Simulation summary

| crystal | symmetry | case | theory | volume [Å³ per atom] | observed |
|---|---|---|---|---|---|
| NaFeS2 | P41212 | - | GGA-PBEsol | 21.0 | NaFeS2 (I222): volume = 22.84 Å³/atom (diffraction) |
| AlPt2 | I4/mmm, #139 | - | MACE-MPA-0 (machine-learned potential) | 14.9 | - |
| InHgO | Cmme, #67 | - | GGA-PBE | 23.7 | - |
| GaIn3O6 | Pm, #6 | under uniaxial strain of +2% in the [100] direction | PET-OMat-S (machine-learned potential) | 13.0 | - |